tantalum tungsten molybdenum selenide TaW2MoSe8 (#25), (010) biaxial strain, ε = -2% / GFN1-xTB (tight binding) / DOS within ~0.4 eV of EF 0.300 states/eV per atom / E(ε) − E(0) 9.094 meV per atom / average in-plane normal stress (+ tensile, − compressive) -3.886 GPa
potassium yttrium aluminum antimonide KYAl2Sb2 (#25), at 3 GPa / PET-MAD-S 1.6 (machine-learned potential) / volume 26.9 Å³ per atom
Al6N3PAs2 (Cm), -1.5% uniaxial strain along [001] / revPBE+D3(BJ) / volume 14.7 Å³ per atom
calcium indium arsenide Ca3In2As4 (#58), (010) biaxial strain, ε = +3% / PBEsol / longest As–neighbour distance in the first coordination sphere 3.534 Å / strain perpendicular to the (010) plane -1.862 %
barium chromium antimonide BaCrSb2 (#139), uniaxially strained by +0.8% along [001] / PBEsol / volume 28.8 Å³ per atom
NiWO4 (P2/c) / r2SCAN / computed Eg 1.53 eV [experiment: band gap 3.0 eV (monoclinic wolframite, powder, 300 K, optical absorption)]
CdV2GeO6 (R3) / SevenNet-l3i5 (machine-learned potential) / frequency of the lowest Γ-point optical mode (negative values denote imaginary frequencies) -55.37 cm⁻¹
zinc-blende CdTe (#216), (001) biaxial strain, ε = +1.5% / r2SCAN (remark: without LO-TO splitting) / highest optical phonon frequency at Γ 135 cm⁻¹ [experiment: unstrained CdTe (F-43m): highest zone-centre phonon 141 cm⁻¹ (Raman scattering)]
YInSi2O7 (#5) / r2SCAN / lattice parameter a 6.776 Å / unit cell dimension b 8.780 Å / length of lattice vector c 4.712 Å / mass density 4.498 g/cm3 / average nearest-neighbor distance ⟨dNN⟩ 1.730 Å / angle β between the conventional lattice vectors a and c 101.6 degrees
Ti2Pt2SiGe (P-4m2) / r2SCAN / computed Eg 1.07 eV
hafnium zirconium selenide Hf2Zr3Se10 (#12), uniaxially strained by +1.5% along [010] / PET-OMAD-S (machine-learned potential) / E(ε) − E(0) 1.974 meV per atom / axial stress under uniaxial loading (tensile positive) 2.029 GPa
chalcopyrite CuGaSe2 / PBE (remark: doubtful: the gap is so narrow that the bands may be crossed or inverted) / computed Eg 0.06 eV [experiment: band gap 1.68 eV (chalcopyrite)]
Ba2ZrTiO6 (Fm-3m), -0.8% biaxial strain in the (110) plane / SevenNet-l3i5+D3(BJ) (machine-learned potential) / E(ε) − E(0) 1.807 meV per atom / average in-plane normal stress (+ tensile, − compressive) -2.628 GPa
tin silicide SnSi5 (#44), (001) biaxial strain, ε = -1% / PET-OMAD-S (machine-learned potential) / E(ε) − E(0) 1.623 meV per atom / average in-plane normal stress (+ tensile, − compressive) -1.196 GPa
Al4TeSe2S (#156) / SevenNet-l3i5+D3(BJ) (machine-learned potential) / Voigt–Reuss–Hill shear modulus 13.02 GPa / E_Hill 34.27 GPa / elastic stiffness c11 72.34 GPa / elastic stiffness c12 26.50 GPa / elastic stiffness c13 14.62 GPa / elastic stiffness c33 40.13 GPa
NbS2, sheet, -1.5% uniaxial strain in its plane, at right angles to a shortest lattice vector / PBE / workfunction 6.07 eV
VCr2AlO6 (R3), -1% biaxial strain in the (0001) plane / PBE (remark: not the ground state) / strain perpendicular to the (0001) plane 0.898 %
TiSO5 (#62), at 6 GPa / PBEsol / longest Ti–neighbour distance in the first coordination sphere 2.041 Å / relative volume change -5.650 %
MgScGaSnN4 (#6), under biaxial strain of +3.6% in the (100) plane, other dimensions fixed / PBEsol (remark: without LO-TO splitting) / highest optical phonon frequency at Γ 635 cm⁻¹
CaHF (F-43m) / PBEsol (remark: without LO-TO splitting) / highest optical phonon frequency at Γ 899 cm⁻¹
BC8 C, (110) biaxial strain, ε = +2.4% / r2SCAN / hole eff. mass (directional harmonic avg.) 0.466 m0 / E(ε) − E(0) 21.32 meV per atom / average in-plane normal stress (+ tensile, − compressive) 24.52 GPa [experiment: unstrained C (diamond, Fd-3m): hole mass 0.75 m_e (298 K)]
PdAu intermetallic (#166), (0001) biaxial strain, ε = +1% / PET-MAD-S 1.6 (machine-learned potential) / E(ε) − E(0) 1.765 meV per atom / average in-plane normal stress (+ tensile, − compressive) 1.699 GPa
strontium hafnium tin oxide Sr2HfSnO6 (#12) / optB88-vdW (remark: doubtful) / hole eff. mass (directional harmonic avg.) 2.165 m0
tungsten manganese cobalt phosphide WMn3Co4P4 (#6), (100) biaxial strain, ε = +2.25% / PBEsol / DOS within ~0.4 eV of EF 0.635 states/eV per atom / spin polarisation in the vicinity of the Fermi level -12.81 % / largest atomic spin magnetic moment 2.849 μB